First-principles data

AlNiFeRu (F$\bar{4}$3m), -0.8% uniaxial strain along [111]; GGA-PBE; density of states within about 0.2 eV of the Fermi level 0.808 states/eV per atom; mean Fermi velocity 2.369 10⁵ m/s; spin polarisation near the Fermi level -64.00 %; largest spin moment on one atom 2.916 μB; energy relative to the unstrained cell 0.844 meV/atom; uniaxial stress, positive in tension -2.489 GPa
PbSiCSn (Pmm2); rSCAN; density of states within about 0.2 eV of the Fermi level 0.269 states/eV per atom
InLiOTe (Pmm2); GGA-PBEsol; density of states within about 0.2 eV of the Fermi level 0.264 states/eV per atom; mean Fermi velocity 4.537 10⁵ m/s; shear modulus (Hill average) 9.95 GPa; Young's modulus (Hill average) 27.32 GPa; Poisson's ratio (Hill average) 0.373; longitudinal speed of sound in a polycrystal 3.078 km/s
fluorite-type PtSn2 (Fm-3m); GGA-PBE; density of states within about 0.2 eV of the Fermi level 0.368 states/eV per atom; mean Fermi velocity 9.069 10⁵ m/s
TaMoAs2Cl2 (P-6m2); WC; density of states within about 0.2 eV of the Fermi level 0.622 states/eV per atom
ordered Ta$_{0.25}$Nb$_{0.75}$W (Cmmm); GGA-PBE; density of states within about 0.2 eV of the Fermi level 0.700 states/eV per atom
InSbSeTe$_2$ (Imm2), +2.4% biaxial strain in the (001) plane; LAK; density of states within about 0.2 eV of the Fermi level 0.412 states/eV per atom
Ta4GeC3 (P-43m); GGA-PBE; density of states within about 0.2 eV of the Fermi level 0.363 states/eV per atom; shear modulus (Hill average) 14.64 GPa; Young's modulus (Hill average) 42.71 GPa; elastic constant C11 243.2 GPa; elastic constant C12 135.0 GPa; elastic constant C44 3.48 GPa
SnPbPd$_5$ (R3m); LAK; density of states within about 0.2 eV of the Fermi level 0.495 states/eV per atom
InLaSb (I4$_1$md); AM05; density of states within about 0.2 eV of the Fermi level 0.435 states/eV per atom
MoTiS$_5$ (Pm), on the lattice of HfMoS5; GGA-PBE (remark: doubtful); density of states within about 0.2 eV of the Fermi level 0.398 states/eV per atom
SnFeCo$_2$ (Fm$\bar{3}$m), on the lattice of Os2FeSn; GGA-PBEsol (remark: doubtful: the average over energy may be far from the value at the Fermi level itself, and can even change the other way); density of states within about 0.2 eV of the Fermi level 0.569 states/eV per atom; mean Fermi velocity 3.422 10⁵ m/s; spin polarisation near the Fermi level -37.78 %
Pd$_3$Ge$_2$ (P$\bar{6}$m2); r2SCAN meta-GGA; density of states within about 0.2 eV of the Fermi level 0.466 states/eV per atom
BiCd$_2$Cl (R3m); r²SCAN+D4; density of states within about 0.2 eV of the Fermi level 0.193 states/eV per atom
orthorhombic copper germanium selenide; r2SCAN meta-GGA; density of states within about 0.2 eV of the Fermi level 0.128 states/eV per atom
VZrS$_4$ (P$\bar{6}$m2), on the lattice of ZrMoS4; vdW-DF (remark: doubtful); density of states within about 0.2 eV of the Fermi level 0.118 states/eV per atom; spin polarisation near the Fermi level 48.38 %
rock-salt yttrium antimonide, at 2 GPa; GGA-PBE; density of states within about 0.2 eV of the Fermi level 0.143 states/eV per atom
TiFeCoCu (P4mm); WC; density of states within about 0.2 eV of the Fermi level 0.737 states/eV per atom; mean Fermi velocity 2.070 10⁵ m/s; spin polarisation near the Fermi level -45.14 %; largest spin moment on one atom 1.908 μB
Pd$_2$EuGe$_2$ (P4/nmm), at 8 GPa; GGA-PBE (remark: doubtful); density of states within about 0.2 eV of the Fermi level 1.005 states/eV per atom; spin polarisation near the Fermi level 54.82 %
ZnNiN$_2$Cl$_2$ (Amm2); rev-vdW-DF2; density of states within about 0.2 eV of the Fermi level 0.419 states/eV per atom
MoNbS$_2$Se$_2$ (P3m1), -3.6% biaxial strain in the (0001) plane; GFN1-xTB (tight binding) (remark: doubtful: it relaxed to a cell whose proportions differ from the given one's by over 8%); density of states within about 0.2 eV of the Fermi level 0.716 states/eV per atom; energy relative to the unstrained cell 22.11 meV/atom; mean in-plane stress, positive in tension -5.883 GPa
CsCl-type iron monoaluminide, +1.6% biaxial strain in the (001) plane; GGA-PBE; density of states within about 0.2 eV of the Fermi level 1.143 states/eV per atom; mean Fermi velocity 2.955 10⁵ m/s; spin polarisation near the Fermi level -76.19 %; largest spin moment on one atom 0.759 μB; energy relative to the unstrained cell 4.684 meV/atom; mean in-plane stress, positive in tension 3.722 GPa; vs experimental value: unstrained FeAl (Pm-3m): ordered moment = 0 μB (for Fe)
IrNb$_3$ (Pm$\bar{3}$n); optB88-vdW; density of states within about 0.2 eV of the Fermi level 0.712 states/eV per atom
PdIrTi$_2$Si$_4$ (Pm), +1.5% uniaxial strain along [010], other dimensions held; r2SCAN meta-GGA; density of states within about 0.2 eV of the Fermi level 0.484 states/eV per atom; energy relative to the unstrained cell 2.541 meV/atom; uniaxial stress, positive in tension 3.903 GPa
ZrNiSi2 (P4/mmm), on the lattice of TiNiSi2; GGA-PBE; density of states within about 0.2 eV of the Fermi level 0.402 states/eV per atom; mean Fermi velocity 5.156 10⁵ m/s; largest spin moment on one atom 0.000 μB
D03 NiFe$_3$, at 3 GPa; GGA-PBEsol (remark: doubtful); density of states within about 0.2 eV of the Fermi level 1.223 states/eV per atom
Al$_4$CoTa (R$\bar{3}$m); TPSS; density of states within about 0.2 eV of the Fermi level 0.643 states/eV per atom
η-Hf$_3$N$_2$, -2% biaxial strain in the (0001) plane; r2SCAN meta-GGA; density of states within about 0.2 eV of the Fermi level 0.270 states/eV per atom; energy relative to the unstrained cell 17.64 meV/atom; mean in-plane stress, positive in tension -10.35 GPa
AlRuLa$_2$O$_6$ (P4/mmm), at 7.5 GPa; GGA-PBE; density of states within about 0.2 eV of the Fermi level 0.347 states/eV per atom
α-NiS (P63/mmc); DFT-LDA; density of states within about 0.2 eV of the Fermi level 0.599 states/eV per atom; mean Fermi velocity 3.661 10⁵ m/s
GeSi6C (P1), on the lattice of SnSi6C; GFN1-xTB (tight binding); density of states within about 0.2 eV of the Fermi level 0.048 states/eV per atom
HfTaCN (R3m); GGA-PBE; density of states within about 0.2 eV of the Fermi level 0.293 states/eV per atom; mean Fermi velocity 7.679 10⁵ m/s